Compound & Space group & Theory & Result & experiment \\
\hline
PdAu6 & R-3m & r²SCAN & net magnetization 0.00 μB per atom & - \\
HfTaRe$_{2}$ & #225 & r²SCAN & mean atomic volume 16.7 A^3/atom & - \\
La$_{4}$O$_{4}$Se$_{3}$ & #38 & HSE & calculated minimum vertical gap between the valence and conduction bands 2.44 eV; calculated energy gap including spin-orbit interaction 2.39 eV; density 6.14 g/cm³; energy relative to competing phases -34 meV atom⁻¹ & band gap = 1.89 eV (diffuse reflectance), optical gap = 1.9 eV (roughly, at an unstated temperature, by diffuse reflectance), density = 6.1 g/cm³ (single crystal, X-ray diffraction) \\
V$_{9}$Zn & #65 & r²SCAN & mean atomic volume 13.3 A^3/atom & - \\